First-principles data

When K2ZrO3 (Pnma) is measured, the volume is 18.20 Å³/atom (diffraction). PET-OMAD-S (machine-learned potential) predicts that K2ZrO3 (#62) has a cell volume per atom of 17.5 A^3/atom.